Computed values

* PdCaSeO₆(112̄0) (P312), film 10.0 angstroms in thickness: MS-PBEl (remark: doubtful: it includes the strain energy of another functional's geometry) surface energy 1.21 J/m2
* BaRh2P2 (I4/mmm), Ir substituting for Rh, 1 in 10: HSE06 substitution energy 0.28 eV
* Bi₄AuPd (P2₁/c): PBEsol (remark: without LO-TO splitting) highest zone-center phonon 162 cm-1
* tetradymite (Bi₂Te₂S), Si atom occupying a Bi lattice site, 1 in every 14 substituted: HSE06+D3 lattice constant a 4.216 Å, lattice constant c 30.30 Å, mean distance from the doped site to its 6 nearest neighbours 2.966 Å, change in volume per atom -1.095 %
* ordered Mg₀.₅Zn₁.₅SnO₄ (C2/m), N atom occupying an O lattice site (next to 1 Mg, 2 Sn and 1 Zn), 1 in every 16 substituted: BEEF-vdW net spin moment of the cell 0.999 μB, largest spin moment on one atom 0.529 μB
* Ge2SbSe3 (P21/m): rVV10 lowest optical phonon at the zone centre (negative if imaginary) 32.01 cm⁻¹
* IrNiSr₃O₆ (R3̄c), neutral Ir self-interstitial, 44-atom cell, chemical potentials of the pure elements: PBEsol (remark: doubtful: the cells may be in different spin or electronic states, so their differences needn't come from the stated change) formation energy 3.14 eV
* In₃Te₄ (R3̄m), Ir atom occupying an In lattice site (site 2 of 2), 1 in every 12 substituted: rev-vdW-DF2 density of states within about 0.4 eV of the Fermi level 0.260 states/eV per atom
* TiIrGe (P-6m2), (11-20) surface, 8.5 Å film: HSE06 (remark: doubtful: it includes the strain energy of another functional's geometry) surface energy 2.23 J/m2
* Li₂TeCl₆ (P3̄1m), two-dimensional (2D) nanosheet, 3-layer: HSE06+D3 calculated band gap 3.66 eV
* CrTi₅N₆ (C2/m): PET-OMat-S (machine-learned potential) (remark: not the ground state) shear modulus (Hill average) 155.3 GPa, Young's modulus (Hill average) 389.1 GPa, Poisson's ratio (Hill average) 0.253, longitudinal speed of sound in a polycrystal 9.237 km/s, transverse speed of sound in a polycrystal 5.313 km/s, elastic Debye temperature 831.1 K
* RuLaSi₂(0 1 0) (P2₁/m), film 8.2 angstroms in thickness: r2SCAN work function 3.64 eV
* Ni₅PtGeSi₅ (Pm), neutral Ni-site vacancy (site 3 of 5), cell size N_atoms = 24: r2SCAN mean outward shift of the defect site's first shell of neighbours -0.043 Å, largest shift of a host atom 0.152 Å
* arsenopyrite-type FeAsSe: r2SCAN calculated band gap 0.94 eV [observed: band gap 0.6 eV (arsenopyrite type, ceramic, thermal gap, from resistivity at 600-900 K, resistivity vs temperature)]
* Au₆CaSi₂ (P4/mmm), neutral Si-site vacancy, cell size N_atoms = 36: r2SCAN mean outward shift of the defect site's first shell of neighbours -0.075 Å, largest shift of a host atom 0.105 Å
* Ba3SiO5 (P-43m): PBEsol volume 18.2 Å³/atom [observed: Ba3SiO5 (I4/mcm): volume 16.62 Å³/atom (diffraction)]